formula	space group	system	experiment	functional	remark	result
LiHgVO4	No. 74	-	-	r2SCAN+U	-	net magnetic moment μ 0.00 Bohr magnetons per atom
BSe	No. 186	-	-	HSE06+D3	-	net magnetic moment μ 0.00 Bohr magnetons per atom
V12O19	No. 3	-	-	DFT-r2SCAN	-	site magnetic moment (max.) 1.46 μB; μ_0M 0.32 T; spin polarization ratio at the Fermi energy (absolute value) 36 %; energy of the lowest non-ferromagnetic order relative to the ferromagnetic state -5 meV per magnetic atom
Cu12AsSe5	P1	-	-	DFT-PBEsol	-	volume 15.9 Å³ per atom
PaNi5	No. 191	-	-	DFT-r2SCAN	-	density ρ 11.11 g/cc; energy relative to competing phases -20 meV atom⁻¹; cohesive energy 5.30 eV/atom; DOS at the Fermi level 1.03 per eV per atom
Ca2MoO5	No. 5	-	-	DFT-r2SCAN	-	volume 15.0 Å³ per atom
ScZr3N5	No. 8	(0 0 1) surface	-	DFT-r2SCAN	-	E_surf 1.35 J m-2
CsLi2Sb	Pmmn	-	-	r2SCAN+rVV10	-	volume 31.3 Å³ per atom
TiAl2Ge	No. 63	(0 1 0) surface	-	DFT-r2SCAN	-	E_surf 0.97 J m-2
Na2MgAlGe2	No. 115	-	-	DFT-r2SCAN	-	net magnetic moment μ 0.00 Bohr magnetons per atom
MnHfW3O12	No. 148	-	-	DFT-HSE06	-	net magnetic moment μ 0.00 Bohr magnetons per atom
PbSi3C4	No. 215	-	-	HSE06 with spin-orbit coupling	-	HSE06 direct–fundamental gap difference including SOC 0.05 eV; HSE06 energy gap without minus with spin-orbit interaction 0.07 eV
Sr2BiInO6	No. 14	-	-	DFT-HSE06	-	theoretical smallest direct band-gap energy E_g,dir 2.20 eV; theoretical energy gap including spin-orbit interaction 2.21 eV
Mn16Ni3ZnBi8	No. 89	-	-	DFT-r2SCAN	-	volume 19.6 Å³ per atom
CuPS	No. 60	-	-	an optimally tuned hybrid (PBE-based, with a spin-orbit correction)	-	theoretical E_g^dir − E_g (optimally tuned hybrid) 0.19 eV
Zr4Pt13Au3	No. 12	(0 0 1) surface	-	RPBE	-	adsorption energy of atomic hydrogen at the GGA-RPBE level -0.18 eV; adsorption energy of OH calculated with the RPBE functional 0.95 eV; RPBE adsorption energy of H relative to that of OH -1.13 eV
Pt4Cu4Al	No. 139	(3 0 1) surface	-	RPBE	-	adsorption energy of atomic oxygen at the GGA-RPBE level 0.63 eV; adsorption energy of CO calculated with the RPBE functional -1.46 eV; RPBE adsorption energy of O relative to that of CO 2.09 eV
LuPdSn	F-43m	-	-	DFT-r2SCAN	-	net magnetic moment μ 0.00 Bohr magnetons per atom
KMgAl3N4	No. 2	-	-	DFT-HSE06	-	volume 11.9 Å³ per atom
Sr6MgCu22	No. 225	-	-	DFT-r2SCAN	the magnetic order is undecided	net magnetic moment μ 0.03 Bohr magnetons per atom
La2CeYTi2O10	No. 6	-	-	DFT-r2SCAN	-	formation energy from the elements -3.67 eV/atom
NaSbS2	R-3	-	NaSbS2 (monoclinic, C2/c): band gap 1.73 eV (powder, 300 K, UV-Vis diffuse reflectance)	DFT-HSE06	-	theoretical band-gap energy 2.48 eV
CsLiPt8Cd2In13	No. 129	-	-	DFT-r2SCAN	-	volume 22.2 Å³ per atom
IrSnAs	No. 31	-	-	r2SCAN+rVV10	-	formation energy from the elements -0.36 eV/atom